With GGA-PBEsol, we obtain for TiS2 (space group P21/c) a volume of 17.2 Å³ per atom. As measured, TiS2 (C2/m) has a volume of 39.12 Å³/atom (diffraction).
With GGA-PBEsol, we obtain for LiBiOSe (space group P4/nmm) (-1.5% biaxial strain in the (001) plane) (remark: without LO-TO splitting) a highest zone-center phonon frequency of 475 cm⁻¹.
Calculations on ScTiN (scandium titanium nitride) (space group P-6m2) with r²SCAN (remark: doubtful: the average over energy may be far from the value at the Fermi level itself, and can even change the other way) yield a density of states within about 0.2 eV of the Fermi level of 0.411 states/eV per atom.
With HSE, we obtain for the Pd-Al-In compound Pd9AlIn2 (space group Immm) a calculated band gap of 0.00 eV.